DFT results

rVV10 predicts that PbSeO3 (P21/m) (+1.6% biaxial strain in the (001) plane) has a longest Se bond length in the first coordination shell of 1.755 Å and an out-of-plane strain ε⊥ for the (001) orientation of -1.054 %.
GGA-PBEsol predicts that a 2D sheet of Bi2InSbTe6 (remark: doubtful) has a conduction band minimum below the vacuum level of 4.80 eV.
HSE06@PBE gives Ba4PdO6 (R-3c) (+0.8% biaxial strain parallel to (10-10)) a calculated band gap of 2.89 eV.
HSE06@PBE gives Pb2BiNbO6 (I4/m) a calculated band gap of 2.24 eV.
GFN1-xTB (tight binding) predicts that CaF2-type CoSi2 (-0.75% biaxial strain parallel to (111)) has a min. optical phonon freq. at Γ (imag. as negative) of 311.8 cm-1.
PET-OMat-S (machine-learned potential) gives NbBPb2 (R3m) (remark: doubtful: it relaxed to a cell whose proportions differ from the given one's by over 8%) a bulk modulus K of 22 GPa.
MACE-MPA-0+D3(BJ) (machine-learned potential) predicts that AlN (-1.5% uniaxial strain parallel to [11-20]) has a strain energy of 2.302 meV/atom and a uniaxial tensile stress (negative in compression) of -4.790 GPa.
GGA-PBEsol predicts that Ba2MnCdO4 (P4/mmm) (-1.2% biaxial strain parallel to (001)) has a mean atomic volume of 16.8 Å3/atom.
Experimentally, HgTe (F-43m) has a bulk modulus of 42.3 GPa. GGA-PBEsol predicts that rock-salt HgTe has a bulk modulus K of 60 GPa.
GGA-PBEsol gives C5SnN8 (I-4) (pressure: 6 GPa) a mean atomic volume of 8.4 Å3/atom.
SevenNet-0 (machine-learned potential) predicts that GaBNSb (R3m) has a mean atomic volume of 16.1 Å3/atom.
GGA-PBEsol predicts that ordered Sr0.5Ba0.5ZrO3 (P4/mmm) (strained +2.25% in shear between [001] and [100]) has a calculated band gap of 3.10 eV.
PET-OMAD-S (machine-learned potential) predicts that ordered Ge0.75Si0.25 (P-3m1) has a min. optical phonon freq. at Γ (imag. as negative) of 51.17 cm-1.
GGA-PBEsol gives CuAl3 (Cmmm) a mean atomic volume of 14.6 Å3/atom.
MACE-MPA-0 (machine-learned potential) predicts that SrBi2O6 (P-31m) (-3% uniaxial strain parallel to [0001]) (remark: without LO-TO splitting) has a highest phonon wavenumber at q = 0 (without LO–TO splitting) of 580 cm-1.
GGA-PBEsol predicts that Ba3SrTa2O9 (P-3m1) (-1.6% biaxial strain parallel to (11-20)) (remark: doubtful) has a directional harmonic mean hole mass ⟨1/mh*⟩⁻¹ of 1.631 m_e.